## WCaPbBaO6 (space group I-4, #82)
PBE results
remark: doubtful: the cell and its end members may not have kept one structure
energy of mixing from Ba2CaWO6 and Pb2CaWO6 in the I4/m structure: 0.357 meV/atom

## NbTaTiO6 (space group C2/m, #12), neutral vacant tantalum site (site 2 of 2), 36-atom simulation cell, with respect to the elemental phases
PBEsol results
formation energy: 2.50 eV

## TiCoGe2Si2 (space group R3m)
PBE results
lattice constant a: 3.717 Å
lattice constant c: 23.61 Å

## GaIn3Se4 (space group Pm, #6)
LDA results
remark: doubtful: it includes the strain energy of another functional's geometry
formation energy: -0.47 eV/atom

## Sn3SeS5 (space group R3, #146)
PBE+D3(BJ) results
electron effective mass: 0.36 m_e

## SnPbSTe (space group R3m, #160)
LDA results
remark: without LO-TO splitting
highest zone-center phonon: 167 cm-1

## TeO2 (space group P43212, #96), neutral oxygen interstitial, supercell of 24 atoms
B3LYP results
theoretical widest gap near the Fermi level: 3.544 eV
theoretical gap between filled and empty levels: 3.544 eV
experiment: undoped TeO2 (P41212): band gap = 3.58 eV (powder, 295 K, diffuse reflectance)

## BN (space group P-6m2, #187), isolated sheet, 3-layer stack
r2SCAN+rVV10 results
electron affinity: 1.05 eV
experiment: BN (cubic, F-43m): electron affinity = -0.3 eV